Computed values

At the MACE-MPA-0+D3(BJ) (machine-learned potential) level, C<sub>5</sub>SiN<sub>8</sub> in R-3m, no. 166 shows a bulk modulus K of 306 GPa.
Measurements on unstrained TiO2 (P42/mnm) find a volume of 10.40 Å³/atom (diffraction). According to PBE, rutile TiO2 in P42/mnm (+2.4% uniaxial strain along [001]) has a cell volume per atom of 10.8 Å^3/atom.